DFT results

crystal  space group  system  expt.  theory  result
YAgSe2  R-3m, #166  -  YAgSe2 (orthorhombic, AgErSe2 type, P212121): density 5.79 g/cm³ (X-ray density)  r²SCAN  density 6.10 g/cm³; cohesive energy 4.41 eV/atom
SrAl4S7  P6_3, #173  -  -  r²SCAN  net magnetic moment 0.00 μB per atom
TiWS  P4/nmm, #129  -  -  r²SCAN  volume 16.4 Å³ per atom
CsLuO2  P63/mmc  carriers: electrons  -  PBEsol, with HSE06's band energies  acoustic phonons' share of the electrons' resistance, to the nearest 5% 5 %; electrons' density-of-states mass on HSE06's bands 1.14 mₑ
TlIn3Te2  P3m1, #156  -  -  r2SCAN+rVV10  formation energy -0.27 eV per atom
K2TeO3 (potassium tellurate(IV))  P2_1/c, #14  -  -  r2SCAN+rVV10  net magnetic moment 0.00 μB per atom
Ca3Ga2N4  C2/c  -  -  G0W0 with spin-orbit coupling  calculated band gap 3.48 eV
Pb2(BO3)F  R3, #146  -  Pb2(BO3)F (P63/m): volume 15.75 Å³/atom (296 K, diffraction)  r²SCAN  volume 15.5 Å³ per atom
fcc elemental tin  -  -  Sn (I41/amd): cohesive energy 3.12 eV per atom (sublimation energy); Sn (phase not stated): density 7.3 g/cm³ (293 K, higher of two allotrope values)  r²SCAN  density 7.21 g/cm³; cohesive energy 3.01 eV/atom; states at Fermi level 0.511 per eV per atom
brannerite-type cadmium metavanadate  -  -  -  r²SCAN  density-of-states mass of the electrons 6.71 mₑ; electron mass in the lightest direction 1.49 mₑ; electron mass in the heaviest direction 7.50 mₑ; electrons' distance to the next band at their edge 0.35 eV; density-of-states mass of the holes 2.50 mₑ; hole mass in the lightest direction 0.90 mₑ
Pt4Al5Si3  P-43m  -  -  r²SCAN  calculated band gap 0.00 eV
MoO3·H2O  P2_1/c, #14  -  -  r2SCAN+rVV10  calculated band gap 2.11 eV
AgTmTe2  P3m1  -  -  r2SCAN+rVV10  volume 30.8 Å³ per atom
SCl4 (sulfur(IV) chloride)  P-1, #2  -  -  r2SCAN+rVV10  density 2.35 g/cm³; energy above competing phases 59 meV/atom; cohesive energy 1.95 eV/atom
CaC4O4 (calcium squarate)  C2/m, #12  -  -  r2SCAN, of the electrons alone, at long wavelengths  refractive index 1.717; birefringence 0.393
PbScBr4F  C2/m, #12  -  -  r2SCAN+rVV10  formation energy -1.98 eV per atom